formula & space group & case & functional & remark & result & lab value \\
\hline
WNiBe & #62 & - & DFT-PBE & - & ΔHf -0.2 eV/atom & - \\
ScTa2N3 & #194 & - & DFT-r2SCAN & - & cell volume per atom 11 Å³/atom & - \\
LiBaBr3 & #62 & - & DFT-HSE06 & - & computed smallest direct band-gap energy Eg,dir 4.91 eV & - \\
CrMn2GaB4 & #47 & - & DFT-PBEsol & - & max. atomic moment 1.10 μB; μ_0M_s 0.00 T; Fermi-level spin polarization magnitude 0.0 %; ferromagnetic stabilization energy relative to the lowest competing magnetic order -35 meV per magnetic atom & - \\
LiEuMgF5 & #38 & - & DFT-r2SCAN & - & computed band gap 1.4 eV & - \\
RbCaCl3 & R-3c & - & DFT-HSE06 & - & computed smallest direct band-gap energy Eg,dir 6.72 eV & - \\
BiIr2SbS2 & P21 & - & r²SCAN+rVV10 & - & ρ_calc 11.35 g cm⁻³; formation energy ΔEcp relative to the most competing phases 6 meV atom⁻¹; E_coh per atom 4.92 eV/atom & - \\
EuCl3 & P63/m & - & DFT-r2SCAN & - & K0 34 GPa & - \\
TlScSe2 & #166 & - & DFT-HSE06 & - & computed band gap 1.1 eV & - \\
Au3In & #139 & - & DFT-r2SCAN & - & K0 128 GPa & - \\
Cu2WO4 & #125 & - & DFT-r2SCAN & - & cell volume per atom 13 Å³/atom & Cu2WO4 (P1): volume = 12.58 Å³/atom (diffraction) \\
Na2MgMoO5 & P4/nmm & - & DFT-r2SCAN & - & specific capacity for magnesium removal in the first oxidation step 218 mAh/g; theoretical Mg capacity of the first reduction plateau 327 mAh/g & - \\
K2HgF6 & #225 & - & DFT-r2SCAN & - & ΔHf -2.0 eV/atom & - \\
Cu2MgO4 & C2/m & - & DFT-r2SCAN & - & cell volume per atom 10 Å³/atom & - \\
NaNi2F6 & #31 & - & r²SCAN+U & - & cell volume per atom 12 Å³/atom & - \\
RbNp2O6 & #11 & - & DFT-r2SCAN & - & cell volume per atom 17 Å³/atom & - \\
EuGeSbO6 & #149 & - & DFT-r2SCAN & the magnetic order is undecided & max. atomic moment 5.97 μB; μ_0M_s 0.62 T; ferromagnetic stabilization energy relative to the lowest competing magnetic order 1 meV per magnetic atom & - \\
CuBr (copper monobromide) & #225 & - & rev-vdW-DF2 & - & ρ_calc 6.19 g cm⁻³; formation energy ΔEcp relative to the most competing phases 174 meV atom⁻¹ & CuBr (sphalerite, F-43m): density = 5.26 g/cm³ (shock-synthesized, metastable contracted cell) \\
Na2Cu4S3 & #12 & - & DFT-HSE06 & - & computed band gap 0.8 eV & - \\
Ra2PbCoO6 & #139 & - & r²SCAN+U & - & cell volume per atom 15 Å³/atom & - \\
Tl3AsSe3 (thallium arsenic selenide) & #160 & no spin & DFT-PBE & - & computed smallest direct band-gap energy Eg,dir 0.90 eV & Tl3AsSe3 (R3m): band gap = 1.3 eV \\
Rh3Sb4 & C2/m & - & DFT-PBE & - & ΔHf -0.4 eV/atom & - \\
Sc3SbI6 & #8 & - & rev-vdW-DF2 & - & ΔHf -1.2 eV/atom & - \\
cubic perovskite CsYbF3 & #221 & - & DFT-PBE & - & total magnetic moment per atom 0.0 μ_B/atom & - \\